Formula & Space group & System & Theory & Remark & Result & measured \\
\hline
VRhSb & F-43m & (110) surface, 4.2 Å film & HSE06 hybrid DFT & doubtful: it includes the strain energy of another functional's geometry & surface energy σ 1.2 J/m² & - \\
orthorhombic CaLi$_4$Sc$_3$ & Cmmm, #65 & - & r2SCAN meta-GGA & - & bulk elastic modulus 30 GPa & - \\
monoclinic Pd$_8$SbSe$_2$ & C2/m, #12 & (100) face, 20.9 Å thick layer & vdW-DF2 & - & theoretical E$_{gap}$ 0.0 eV & - \\
Mg2GeO4 & Fd-3m & - & HISS & - & theoretical width of the largest electronic gap close to E$_F$ 6.380 eV; theoretical highest occupied to lowest unoccupied eigenvalue gap 6.380 eV & Mg2GeO4 (spinel, Fd-3m): optical gap = 5.1 eV (film, spectroscopic ellipsometry) \\
Ba6PdAg5 & Cmmm & - & r2SCAN+D3(BJ)-ATM & - & E$_{form}$ -0.3 eV atom⁻¹ & - \\
monoclinic SSeSi & P2$_1$/c, #14 & freestanding sheet, 1 monolayer & rVV10 & - & cleavage energy E$_{cl}$ 0.3 J/m² & - \\
hexagonal Cu$_3$Ge$_2$Sc$_3$Si & P$\bar{6}$2m, #189 & - & HSE06 hybrid DFT & - & theoretical E$_{gap}$ 0.0 eV & - \\
L10 FePt & P4/mmm & - & DFT-LDA & - & net magnetization 1.6 Bohr magnetons per atom & net moment = 1.7 μB/atom \\